DFT results

Task: estimate the PBE result for NiZnSe2 (R-3m) (-1.6% biaxial strain in the (0001) plane).
Answer: cell volume per atom 17.1 Å³/atom

Q: What does PBE+D3(BJ) give for SiO2 (P6222)?
A: The cell volume per atom is 13.8 Å³/atom.
Experimentally, it has a volume of 13.23 Å³/atom (diffraction).

Task: estimate the PBE result for AlTaO4 (I-4m2).
Answer: cell volume per atom 11.8 Å³/atom
When AlTaO4 (C2/m) is measured, the volume is 11.73 Å³/atom (diffraction).

Q: What does rev-vdW-DF2 give for Pb2CGe (P3m1) (P = 1 GPa)?
A: The cell volume per atom is 23.7 Å³/atom.

Q: What does SevenNet-0+D3(BJ) (machine-learned potential) give for CuAgCl2 (P-4m2)?
A: The cell volume per atom is 22.1 Å³/atom.

Q: What does PBE give for B2 CoAl (Pm-3m)?
A: The cell volume per atom is 11.6 Å³/atom.

Task: estimate the EAM (force field) result for Fe2PtPd (P4/mmm) (-2% biaxial strain in the (100) plane).
Answer: cell volume per atom 12.8 Å³/atom

Q: What does PET-OMat-S (machine-learned potential) give for marcasite-type FeSe2 (Pnnm) (-1.2% axial strain in the [010] direction)?
A: The cell volume per atom is 16.4 Å³/atom.
In experiments on unstrained FeSe2 (Pnnm), the volume is 16.51 Å³/atom (148 K, diffraction).

Task: estimate the PBEsol result for Cu3V2Sb4 (P63/mmc) (-2.25% axial strain in the [1-100] direction).
Answer: cell volume per atom 17.8 Å³/atom

Q: What does PBE give for Hf2ZrTiO8 (Cmm2) (-2% axial strain in the [100] direction)?
A: The cell volume per atom is 12.1 Å³/atom.

Q: What does PBE give for Al2PSb (R-3m)?
A: The cell volume per atom is 19.9 Å³/atom.

Task: estimate the SevenNet-0 (machine-learned potential) result for GeSiO4 (Cmmm) (P = 6 GPa).
Answer: cell volume per atom 8.7 Å³/atom

Task: estimate the PBE result for TaNbAsP (Cm) (-0.75% biaxial strain parallel to (010)).
Answer: cell volume per atom 16.7 Å³/atom

Q: What does PET-MAD-S 1.6 (machine-learned potential) give for Al4PAs2Sb (Pm)?
A: The cell volume per atom is 23.9 Å³/atom.

Q: What does r2SCAN give for Ba3HfSn2O9 (P4/mmm)?
A: The cell volume per atom is 14.2 Å³/atom.

Task: estimate the PBEsol result for WMoP2As2 (Cm).
Answer: cell volume per atom 15.6 Å³/atom